Computed values

We ran PET-MAD-S 1.6 (machine-learned potential) on tetragonal IrPt₄Al₅ intermetallic in P4/m and found that its stiffness matrix element C11 is 154.6 GPa, its stiffness matrix element C12 is 188.8 GPa, its stiffness matrix element C13 is 143.7 GPa, its stiffness matrix element C33 is 285.3 GPa and its stiffness matrix element C44 is 96.61 GPa.
When CsSbCl6 in R-3 is calculated with PET-OMat-S (machine-learned potential), the stiffness matrix element C11 is 5.13 GPa, the stiffness matrix element C12 is 3.26 GPa, the stiffness matrix element C13 is 3.47 GPa, the stiffness matrix element C33 is 18.78 GPa and the stiffness matrix element C44 is 1.92 GPa.
When cubic InGa₂Sn intermetallic in Fm3̄m is calculated with PET-OMAD-S (machine-learned potential), the stiffness matrix element C11 is 45.94 GPa, the stiffness matrix element C12 is 49.23 GPa and the stiffness matrix element C44 is 11.75 GPa.
We ran PET-OMat-S (machine-learned potential) on rhombohedral Ag₂SnSb₂ (silver tin antimonide) in R3̄m (remark: doubtful: it relaxed to a cell whose proportions differ from the given one's by over 8%) and found that its stiffness matrix element C11 is 73.53 GPa, its stiffness matrix element C12 is 45.27 GPa, its stiffness matrix element C13 is 48.85 GPa, its stiffness matrix element C33 is 50.99 GPa and its stiffness matrix element C44 is -0.01 GPa.
When Fr3YF6 in I4/m is calculated with PET-MAD-S 1.6+D3(BJ) (machine-learned potential), the stiffness matrix element C11 is 37.00 GPa, the stiffness matrix element C12 is 28.57 GPa, the stiffness matrix element C13 is 17.92 GPa, the stiffness matrix element C33 is 60.25 GPa and the stiffness matrix element C44 is -3.28 GPa.
When hexagonal ordered NaAgSe₀.₅Te₀.₅ in P6̄m2 is calculated with N12, the stiffness matrix element C11 is 66.49 GPa, the stiffness matrix element C12 is 72.70 GPa, the stiffness matrix element C13 is 15.44 GPa, the stiffness matrix element C33 is 22.04 GPa and the stiffness matrix element C44 is 9.25 GPa.
When VAgSi2 in P4/mmm is calculated with PBEsol (remark: doubtful: the cell is unstable against strain in DFT), the stiffness matrix element C11 is 278.2 GPa, the stiffness matrix element C12 is 69.18 GPa, the stiffness matrix element C13 is 73.37 GPa, the stiffness matrix element C33 is 199.5 GPa and the stiffness matrix element C44 is -92.62 GPa.
When cubic AgScIrPt intermetallic in F4̄3m is calculated with PBEsol (remark: doubtful: the cell is unstable against strain in DFT), the stiffness matrix element C11 is 166.9 GPa, the stiffness matrix element C12 is 191.2 GPa and the stiffness matrix element C44 is 104.1 GPa.
We ran rVV10 on KBaSb in P4/nmm (remark: doubtful: the cell is unstable against strain in DFT) and found that its stiffness matrix element C11 is 19.61 GPa, its stiffness matrix element C12 is 1.11 GPa, its stiffness matrix element C13 is 11.06 GPa, its stiffness matrix element C33 is 26.00 GPa and its stiffness matrix element C44 is 0.24 GPa.
We ran PBEsol on Sn4As7N in R3 (remark: doubtful: the cell is unstable against strain in DFT) and found that its stiffness matrix element C11 is 78.86 GPa, its stiffness matrix element C12 is 58.80 GPa, its stiffness matrix element C13 is 42.05 GPa, its stiffness matrix element C33 is 99.06 GPa and its stiffness matrix element C44 is -0.28 GPa.
When rhombohedral Cu₂TeF₆ in R3̄ is calculated with PET-MAD-S 1.6+D3(BJ) (machine-learned potential), the stiffness matrix element C11 is 68.21 GPa, the stiffness matrix element C12 is 81.79 GPa, the stiffness matrix element C13 is 17.52 GPa, the stiffness matrix element C33 is 25.40 GPa and the stiffness matrix element C44 is 26.36 GPa.
We ran PBEsol on tetragonal BaSO₄ in I4₁/amd and found that its stiffness matrix element C11 is 102.3 GPa, its stiffness matrix element C12 is 10.24 GPa, its stiffness matrix element C13 is 42.80 GPa, its stiffness matrix element C33 is 176.2 GPa and its stiffness matrix element C44 is 20.36 GPa.
We ran HISS on rhombohedral Ba₂OsBiO₆ (barium osmium bismuth oxide) in R3̄ (remark: not the ground state) and found that its stiffness matrix element C11 is 187.3 GPa, its stiffness matrix element C12 is 167.8 GPa, its stiffness matrix element C13 is 114.0 GPa, its stiffness matrix element C33 is 209.9 GPa, its stiffness matrix element C44 is 41.60 GPa and its maximum local spin moment is 1.770 μB.
When cubic MnRuAuAl intermetallic in F4̄3m is calculated with PBEsol (remark: doubtful: the cell is unstable against strain in DFT), the stiffness matrix element C11 is 158.4 GPa, the stiffness matrix element C12 is 201.4 GPa and the stiffness matrix element C44 is 106.1 GPa.
We ran SevenNet-l3i5 (machine-learned potential) on tetragonal Er₂BiN₂ (erbium bismuth nitride) in I4/mmm and found that its stiffness matrix element C11 is 40.17 GPa, its stiffness matrix element C12 is 226.6 GPa, its stiffness matrix element C13 is 55.82 GPa, its stiffness matrix element C33 is 121.6 GPa and its stiffness matrix element C44 is 4.37 GPa.
When tetragonal AgBSe₂ in I4̄2d is calculated with PET-OMAD-S (machine-learned potential) (remark: doubtful: the cell is unstable against strain in DFT), the stiffness matrix element C11 is 119.4 GPa, the stiffness matrix element C12 is 75.53 GPa, the stiffness matrix element C13 is 67.38 GPa, the stiffness matrix element C33 is 88.22 GPa and the stiffness matrix element C44 is -105.7 GPa.
We ran SevenNet-l3i5+D3(BJ) (machine-learned potential) on rhombohedral LiSr₂O₆I in R3̄ and found that its stiffness matrix element C11 is 122.0 GPa, its stiffness matrix element C12 is 96.94 GPa, its stiffness matrix element C13 is 50.00 GPa, its stiffness matrix element C33 is 175.2 GPa and its stiffness matrix element C44 is 37.21 GPa.
We ran SevenNet-0 (machine-learned potential) on tetragonal Ag₂ZnPbO₄ (silver zinc lead oxide) in I4̄ and found that its stiffness matrix element C11 is 86.14 GPa, its stiffness matrix element C12 is 91.96 GPa, its stiffness matrix element C13 is 70.96 GPa, its stiffness matrix element C33 is 71.39 GPa and its stiffness matrix element C44 is 9.81 GPa.
When tetragonal SbAsO₄ in I4₁/a is calculated with PBEsol (remark: doubtful: the cell is unstable against strain in DFT), the stiffness matrix element C11 is 197.4 GPa, the stiffness matrix element C12 is 167.0 GPa, the stiffness matrix element C13 is 96.85 GPa, the stiffness matrix element C33 is 181.7 GPa and the stiffness matrix element C44 is -30.38 GPa.
When InN (P63mc) is measured, the C12 is 104 GPa (wurtzite, 300 K). When InN (P63mc) is measured, the C11 is 225 GPa (film, grazing-incidence inelastic x-ray scattering), the C13 is 108 GPa (film, grazing-incidence inelastic x-ray scattering), the C33 is 265 GPa (film, grazing-incidence inelastic x-ray scattering) and the C44 is 55 GPa (film, grazing-incidence inelastic x-ray scattering). When wurtzite InN in P6₃mc is calculated with PBEsol, the stiffness matrix element C11 is 216.1 GPa, the stiffness matrix element C12 is 107.7 GPa, the stiffness matrix element C13 is 88.98 GPa, the stiffness matrix element C33 is 223.2 GPa and the stiffness matrix element C44 is 48.32 GPa.
We ran PET-MAD-S 1.6 (machine-learned potential) on KAgGa2S4 in I-42m and found that its stiffness matrix element C11 is 56.80 GPa, its stiffness matrix element C12 is 51.00 GPa, its stiffness matrix element C13 is 37.66 GPa, its stiffness matrix element C33 is 87.97 GPa and its stiffness matrix element C44 is -19.82 GPa.
We ran PBEsol on tetragonal CaGa₂Te₄ (calcium gallium telluride) in P4̄2m and found that its stiffness matrix element C11 is 34.93 GPa, its stiffness matrix element C12 is 34.10 GPa, its stiffness matrix element C13 is 18.07 GPa, its stiffness matrix element C33 is 33.97 GPa and its stiffness matrix element C44 is -4.13 GPa.
When tetragonal ordered Sn₀.₅Ge₀.₅InN₂ in I4̄2m is calculated with PBEsol (remark: doubtful: the cell is unstable against strain in DFT), the stiffness matrix element C11 is 177.4 GPa, the stiffness matrix element C12 is 105.3 GPa, the stiffness matrix element C13 is 110.6 GPa, the stiffness matrix element C33 is 150.6 GPa and the stiffness matrix element C44 is -12.66 GPa.
We ran PBEsol on KGaF4 in P4/mmm (remark: doubtful: the cell is unstable against strain in DFT) and found that its stiffness matrix element C11 is 187.5 GPa, its stiffness matrix element C12 is 10.61 GPa, its stiffness matrix element C13 is 18.96 GPa, its stiffness matrix element C33 is 95.21 GPa and its stiffness matrix element C44 is -13.90 GPa.